Compound  Space group  Case  Method  Remark  Result  measured
Sc2GaAlO6  R3  Zn substituting for Ga, 1 in 4  PBEsol  -  energy of substitution 3.0 eV  -
Sn2Se3S  R-3m  -  PW91  doubtful: it includes the strain energy of another functional's geometry  alloy formation enthalpy from the Fd-3m parent compounds SnS2 and SnSe2 2.383 meV per atom  -
PtNiSi2  Pmc21  -  PBEsol  -  electronic density of states near the Fermi level (within about 0.2 eV) 0.248 states/eV per atom  -
SiGe  Imm2  -  PW91  -  computed largest Eg near the Fermi energy 0.381 eV; computed energy gap between occupied and unoccupied states 0.381 eV  Si0.5Ge0.5 (alloy, amorphous): optical gap = 1.45 eV (film, hydrogenated a-Si,Ge:H, about 50 at.% Ge, glow discharge, Tauc plot)
La2Cl3I3  Amm2  -  HSE06  -  computed largest Eg near the Fermi energy 3.232 eV; computed energy gap between occupied and unoccupied states 3.232 eV  -
Pb2SeSO6  Pm  -  PBEsol  -  εs 35  -
GeSb2S2Te2  R3m  two-dimensional (2D) nanosheet, 2-layer slab  LDA  -  cleaving energy 0.4 J/m2  -
ScB3O6  C2  lead incorporated on the scandium sublattice (Pb(Sc)), on 1 of 4 sublattice sites  SevenNet-0 (machine-learned potential)  -  energy of substitution 6.6 eV  -
Ga5AsSb4  Cm  -  r2SCAN  -  electron band mass 0.02 m_e  -
Al2PAs  R3m  (11-20) face, thickness t = 3.9 Å  RPBE  -  VBM depth below vacuum 5.7 eV  -
Ba2TiO4  I4/mmm  (001) surface, 6.7 Å film  PBE  -  surface energy per unit area 0.3 J/m2  -
Sn4S5TeSe2  Cm  neutral S vacancy (site 4 of 4), 24-atom cell  r2SCAN  -  mean radial displacement of the defect's first coordination shell (positive outward) 0.072 angstrom; maximum atomic displacement in the host lattice 0.641 angstrom  -
Pb2SSe  R-3m  (11-20) face, thickness t = 8.6 Å  PBE  -  VBM depth below vacuum 4.7 eV  -
Ni2GeSi  Pmn21  -  LDA  -  electronic density of states near the Fermi level (within about 0.2 eV) 0.260 states/eV per atom  -
MgSnN2 (magnesium tin nitride)  R3m  neutral nitrogen monovacancy (V(N)) (next to 1 Mg and 3 Sn), supercell of 28 atoms  MS2  -  computed largest Eg near the Fermi energy 0.695 eV; computed energy gap between occupied and unoccupied states 0.000 eV  undoped MgSnN2 (alloy, Fm-3m): band gap = 2.3 eV
HfMoSi  Pnma  (100) face, thickness t = 10.4 Å  PBEsol  -  computed band-gap energy 0.0 eV  -